First-principles data

- lithium hexafluorobismuthate (P312): r²SCAN modulus of rigidity (Hill average) 19.40 GPa, E_VRH 47.72 GPa, elastic constant C11 51.29 GPa, elastic constant C12 15.66 GPa, elastic constant C13 16.54 GPa
- CuTi₃ (Pm-3n): HISS+SOC calculated electronic band gap 0.00 eV
- Ba2Mg3Ge (R-3m): PET-MAD-S 1.6 (machine-learned potential) V/N 30.2 Å³/atom
- Ga₇PSb₆ (I-4m2), on the lattice of Al7PSb6: SOGGA11 (remark: doubtful: the gap is so narrow that the bands may be crossed or inverted) calculated electronic band gap 0.07 eV
- AlGa₂NP₂ (I-4m2): GGA-PBEsol hole effective mass (harmonic mean over directions) 0.258 m_e, modulus of rigidity (Hill average) 56.28 GPa, E_VRH 143.5 GPa, elastic constant C11 196.3 GPa, elastic constant C12 43.42 GPa
- AlGaCu₂Ca (I-4m2): GGA-PBEsol ab-plane ρ × λ 8.033 10⁻¹⁶ Ω m², c-axis resistivity scaling figure of merit (ρ_0λ) 12.61 10⁻¹⁶ Ω m², Voigt-Reuss-Hill Poisson ratio ν_VRH 0.315, longitudinal acoustic velocity (polycrystalline average) 4.952 km/s, transverse elastic wave velocity in the polycrystal 2.572 km/s, Debye temperature derived from elastic moduli 331.8 K
- RhKO₂ (R3m): GGA-PBEsol (remark: without LO-TO splitting) highest phonon wavenumber at q = 0 (without LO–TO splitting) 514 cm⁻¹
- Pb₅CdS₂Se₄ (P1), on the lattice of CdHg5S2Se4: SCAN calculated direct band gap 0.738 eV
- ordered Mg₂.₅Cd₀.₅Zn₂Sn (I4/mmm), +2.4% biaxial strain in the (001) plane: r²SCAN lowest zone-center optical phonon frequency (negative if imaginary) 23.74 cm⁻¹
- La₃SbBi₂ (P-3m1): HSE03+SOC density of electronic states g(E) within roughly 0.2 eV on either side of the Fermi level 0.147 states/eV per atom
- chalcopyrite copper aluminum disulfide, -3% biaxial strain in the (110) plane: HISS calculated electronic band gap 3.39 eV; vs measured: unstrained CuAlS2 (I-42d): band gap = 3.49 eV (300 K, optical)
- ordered Mg₀.₅Zn₀.₅O (Pmmn), +3% biaxial strain in the (100) plane, other dimensions held: PET-MAD-S 1.6 (machine-learned potential) strain energy 20.39 meV/atom, mean in-plane stress σ_∥ (positive = tensile) 10.70 GPa
- ordered Ba₀.₅Sr₀.₅Te (R3m): AK13 calculated electronic band gap 3.29 eV
- GaRuV (I4mm): TM (remark: doubtful: the cell isn't fully relaxed) V/N 13.4 Å³/atom
- Sn₂PtHfS₈ (C2/m): GGA-PBEsol (remark: doubtful) hole effective mass (harmonic mean over directions) 0.924 m_e
- TiSi2C3 (P3m1), at 15 GPa: GGA-PBEsol (remark: without LO-TO splitting) highest phonon wavenumber at q = 0 (without LO–TO splitting) 937 cm⁻¹